Calculated properties

* (10-11)-oriented Sc3Zr2N4 surface [R-3m], 5.5 Å film: DFT-r2SCAN density of states N(E) averaged over approximately E_F ± 0.2 eV 0.599 states/eV per atom
* In3Al3PAs5 [Pm], Si substituting for Al (next to 3 As and 1 P), 1 in 6: DFT-r2SCAN a-axis length 7.221 Å, lattice constant b 4.128 Å, length of lattice vector c 10.11 Å, average distance from the impurity site to the 4 nearest atoms 2.458 Å, relative variation of the volume per atom 0.094 %
* Pt3SeTe5 [P31m], neutral Te antisite on the Pt site, 27-atom cell, from the pure elements: DFT-r2SCAN ΔE_f 2.18 eV
* KICl2 [C2/c]: DFT-PBEsol a-axis length 14.24 Å, lattice constant b 4.856 Å, length of lattice vector c 9.002 Å
* In2S2Se, neutral Se vacancy in a sheet, 35-atom cell: BEEF-vdW workfunction 5.50 eV
* Y3PdIn5 [P31m], neutral native In interstitial, 27-atom cell, from the pure elements: N12 (remark: doubtful: it includes the strain energy of another functional's geometry) ΔE_f 1.93 eV
* M-YTaO4, Ca substituting for Ta, 1 in 4: DFT-r2SCAN net spin magnetization integrated over the cell 3 Bohr magnetons
* MgHg2Hf3Ti3Ag3 [Cmm2]: DFT-PBEsol density of states N(E) averaged over approximately E_F ± 0.4 eV 0.639 states/eV per atom, G_Hill 44.86 GPa, Young's modulus (Voigt–Reuss–Hill average) 118.2 GPa, highest Γ-point phonon frequency of the simulation cell 255.1 cm^-1, MgHfTiAg–HgHfTiAg mixing energy (P4mm endmembers as reference) -24.88 meV/atom, Poisson's ratio from the Hill-averaged bulk and shear moduli 0.318
* PbSnSSe [Cm]: PET-OMat-S (machine-learned potential) heat of formation -0.47 eV/atom
* Bi2Sb4STe8 [Cm]: HSE06+D3 mean interlayer distance 10.26 Å
* Co2AgAl [P-6m2], Pb substituting for Ag, 1 in 9: DFT (LDA) (remark: doubtful) net spin magnetization integrated over the cell 5.46 Bohr magnetons
* SnPS3 [P21/c], Se substituting for P, 1 in 8: rMS-RPBEl net spin magnetization integrated over the cell 1 Bohr magnetons, highest spin moment of any atom 0.323 Bohr magnetons
* ZnAs2 [P21/c]: DFT-r2SCAN a-axis length 9.262 Å, lattice constant b 7.696 Å, length of lattice vector c 8.022 Å, cell angle beta (conventional cell) 102.5 ° [experimental value: a = 9.287, b = 7.691, c = 8.01 Å (X-ray diffraction, on the paper's own axes)]
* NbRhNi2 [P4/mmm]: DFT-HSE06 density of states N(E) averaged over approximately E_F ± 0.4 eV 0.381 states/eV per atom
* (100)-oriented Nb2Co2In surface [P4/mbm], 14.0 Å film: vdW-DF density of states N(E) averaged over approximately E_F ± 0.2 eV 0.854 states/eV per atom
* LiAgC2 [P-6m2], (11-20) surface, 3.8 Å film: DFT (LDA) EA 3.96 eV
* 1T-PdSe2 [P-3m1], (11-20) surface, 9.4 Å film: DFT-HSE06 (remark: doubtful: it includes the strain energy of another functional's geometry) surface energy σ 0.50 J/m^2
* ordered CaAuP0.5Sb0.5 [P3m1], neutral vacancy on the Ca sublattice (site 1 of 2), 24-atom cell: r²SCAN+SOC (remark: doubtful) density of states N(E) averaged over approximately E_F ± 0.4 eV 0.250 states/eV per atom
* ordered Na0.5Li0.5Ta0.25Nb0.75Te2 [Cm]: DFT-PBEsol atomic volume 23.3 Å3/atom
* (11-20)-oriented Mg4Pt2GaSi surface [P-6m2], 6.5 Å film: DFT-HSE06 density of states N(E) averaged over approximately E_F ± 0.2 eV 0.420 states/eV per atom
* (100)-oriented HfVO4 surface [Pmmm], 7.7 Å film: DFT-r2SCAN net spin moment 0.17 Bohr magnetons per atom
* Zr2PdAl, (110) film, about 11 Å thick, with Si for the outermost Al: DFT-HSE06 density of states N(E) averaged over approximately E_F ± 0.2 eV 0.553 states/eV per atom
* (110)-oriented Ta3Ni2 surface [I4/mmm], 6.7 Å film: SevenNet-0 (machine-learned potential) surface energy σ 2.18 J/m^2
* Y5Te [P4/mmm]: rev-vdW-DF2 calculated E_g 0.00 eV